Computed values

At the DFT (r2SCAN) level, the (11-3) surface of ZrTi2O6 (P1) shows a specific surface energy of 1.21 J m⁻².

At the G0W0 from r2SCAN level, monoclinic BeHgO₂ (P2₁, monoclinic) shows a calculated G0W0 band gap of 2.98 eV.

According to r2SCAN+rVV10, orthorhombic Al₃AsS₃ (Pmm2, orthorhombic) has a bulk elastic modulus of 47 GPa.

According to DFT (r2SCAN), monoclinic Pt₆Co₃Nb₂₀Si (Pm, monoclinic) has a calculated density of 10.87 g/cm3, a formation energy ΔE_cp relative to the most competing phases of 45 meV/atom, an atomisation energy per atom of 6.45 eV per atom and a DOS at E_F of 0.73 per eV per atom.

At the r2SCAN+rVV10 level, GeSiS3 (P-1) shows a net magnetization of 0.00 μ_B/atom.

According to DFT (r2SCAN), trigonal BiGa₃Ni₃ (P3̄m1, trigonal) has an enthalpy of formation of -0.29 eV per atom.

At the DFT (r2SCAN) level, CsY3F10 (Fm-3m) shows a r2SCAN-calculated ε_inf of 2.46.

At the HSE06, as a correction to r2SCAN+rVV10 level, the (100) monoclinic RhSmO₃ surface (P2₁/m, monoclinic) (remark: about 1.7 eV less on a face of like energy; 4f levels left out) shows an E_vac − E_VBM (HSE06) of 5.49 eV and an EA (HSE06, most stable surface) of 2.93 eV.

According to G0W0 with spin-orbit coupling, Zn3WN4 (Pmn21) has a calculated band gap of 3.81 eV. As measured, it has a band gap of 4.0 eV (powder, diffuse reflectance).

According to hybrid DFT (HSE06), NiSnF8 (C2/m) has a calculated smallest valence-to-conduction band separation at the same k-point of 2.85 eV and a calculated band gap including spin-orbit coupling of 2.48 eV.

According to r2SCAN+rVV10, the (213̄0) hexagonal VTl₃O₄ surface (P6₃, hexagonal) has a specific surface energy of 0.29 J m⁻².

According to r2SCANh, Lu15AgBi16O48 (P1) has a calculated band gap of 1.77 eV.

According to DFT (r2SCAN), trigonal W₄Si₁₁N₂₀ (P3̄m1, trigonal) has a calculated density of 6.10 g/cm3, a formation energy ΔE_cp relative to the most competing phases of 28 meV/atom and an atomisation energy per atom of 6.22 eV per atom.

According to hybrid DFT (HSE06), tetragonal ordered BeGe₀.₅Si₀.₅As₂ (I4̄, tetragonal) has a V/N of 19.3 Å³ per atom.

According to r2SCAN+rVV10, CsGaC9SbTe (Cm) has an enthalpy of formation of -0.14 eV per atom.

According to hybrid DFT (HSE06), orthorhombic PbRb₂Br₄ (Pbam, orthorhombic) has a calculated smallest valence-to-conduction band separation at the same k-point of 4.11 eV and a calculated band gap including spin-orbit coupling of 3.15 eV.

At the DFT (r2SCAN) level, monoclinic HgLi₂SiO₄ (Pc, monoclinic) shows a calculated density of 5.57 g/cm3, a formation energy ΔE_cp relative to the most competing phases of 36 meV/atom and an atomisation energy per atom of 4.57 eV per atom.

At the DFT (r2SCAN) level, orthorhombic Ir₂GaO₆ (Cmmm, orthorhombic) shows a bulk elastic modulus of 257 GPa.

At the hybrid DFT (HSE06) level, orthorhombic TiGe₂O₆ (Pnnm, orthorhombic) shows a calculated smallest valence-to-conduction band separation at the same k-point of 3.05 eV and a calculated band gap including spin-orbit coupling of 3.05 eV.

According to DFT (r2SCAN), YMgCo4 (F-43m) has an enthalpy of formation of -0.07 eV per atom.

According to r2SCAN+rVV10, tetragonal TaAg₂RbTe₄ (I4̄2m, tetragonal) has a V/N of 34.3 Å³ per atom.

At the GW (G0W0 from r2SCAN) level, chalcopyrite ZnGeP2 (I-42d) (start: r²SCAN) shows a calculated band gap of 2.00 eV. In the lab, it shows a band gap of 2.2 eV.

According to DFT (r2SCAN), rhombohedral Ni₉Mg₂Pr (R3̄m, rhombohedral) has an enthalpy of formation of -0.19 eV per atom.

At the r2SCAN+rVV10 level, the (201) surface of BaSb3 (C2/m) shows a WF of 3.87 eV.